Calculated properties

formula  symmetry  system  theory  remark  net magnetic moment μ [μB per atom]  experiment
Mn-Fe-Al compound MnFeAl  I4mm  (110) surface plane, 9.4 Å film  HSE06  -  1.99  -
CeCoGe₃ (cerium cobalt germanide)  I4mm  (100) surface plane, 6.4 Å film  PBEsol  -  0.10  -
Mn-Cu-Ga compound MnCuGa  P6₃/mmc  -  HSE06  -  1.33  -
YFeF₆ (yttrium iron fluoride)  C2/m  (100) surface plane, 5.2 Å film  PBEsol  -  0.62  -
Sc-Rh-Co compound Sc₃RhCo₂  P4/mmm  (101) surface plane, 8.9 Å film  r²SCAN  -  0.23  -
Gd-Pt-In compound GdPt₂In  -  film, in (10-10) orientation,, about 8 Å thick  HSE06  -  1.84  -
Fe-Al-In compound Fe₉Al₇In₅  P1  -  HSE03  -  1.03  -
Fe3Ni2  Pmna  (100) surface, 8.0 Å film  BEEF-vdW  -  1.89  -
Fe-Pt compound FePt  C2/m  (100) surface plane, 17.3 Å film  vdW-DF2  -  1.63  -
TiVO₄ (titanium vanadium oxide)  -  film, in (010) orientation,, about 8 Å thick ({100} on the underlying tetragonal axes)  HSE03  -  0.17  -
NpFe₂Ge₂ (neptunium iron germanide)  I4/mmm  -  PBEsol+SOC  doubtful: the run may have ended in a false, metastable or unconverged electronic or spin state  0.01  -
V4CoRu3  Im-3m  -  r²SCAN+rVV10  -  0.52  -
Mn₂FePtNiPd₇  Cm  -  r²SCAN  -  1.23  -
Rh-Zn compound Rh₅Zn  -  film, in (101) orientation,, about 10 Å thick ({331} on the underlying cubic axes), with Co for the outermost Rh  PBEsol  -  0.41  -
Co₈Al₃Si₅ (cobalt aluminum silicide)  P1  -  HSE06  -  0.31  -
FeNb2O6  C2/m  (010) surface, 5.6 Å film  PBEsol  -  0.44  -
Ti-In compound Ti₃In₂  R-3m  (10-11) surface plane, 7.8 Å film  HSE06  -  0.72  -
TaFeTe₂ (tantalum iron telluride)  P3m1  2D form, 2 layers  rVV10  -  0.22  -
Ni-Fe-Pd compound Ni₂Fe₂Pd₃  Cm  -  PBEsol  -  1.12  -
Pb2RuBiO6  P21/c  (001) surface, 12.5 Å film  HSE06  not the ground state  0.30  -
Co-Ni compound CoNi₂  P-3m1  (0001) surface plane, 6.0 Å film  PBEsol+SOC  -  1.06  -
Fe-Pt-Pd compound Fe₃Pt₂Pd  -  film, in (101) orientation,, about 10 Å thick ({301} on the underlying tetragonal axes)  r²SCAN  -  1.81  -
Co-Pt compound CoPt  P-1  -  r²SCAN  -  1.21  CoPt (P4/mmm): saturation moment per atom = 1.2 μB (magnetization)
Ti-Ta-Fe-Co compound TiTaFeCo  F-43m  (110) surface plane, 4.2 Å film  vdW-DF2  -  0.05  -
Pr₂BiO₂ (praseodymium bismuth oxide)  I4/mmm  (101) surface plane, 3.8 Å film  r²SCAN  doubtful  0.85  -
Sc-Mn-Pb compound ScMnPb  P-62m  -  PBEsol  -  0.82  -
Co₄InS₈ (cobalt indium sulfide)  F-43m  (001) surface plane, 4.8 Å film  PBEsol+SOC  -  0.22  -
Co-Ag compound Co₃Ag  P-6m2  -  PBEsol  -  1.19  -
Co-Ni compound Co₄Ni₃  P6₃/m  (0001) surface plane, 5.9 Å film  HSEsol  -  1.48  -
LuVO₃ perovskite  -  -  vdW-DF2  -  0.40  -
Mn₃Ru₂CoAs₃ (manganese ruthenium cobalt arsenide)  Amm2  (010) surface plane, 16.5 Å film  r²SCAN  -  1.46  -
Mg-Nb-Co compound MgNbCo₂  Fm-3m  (110) surface plane, 8.4 Å film  HSE06  -  0.44  -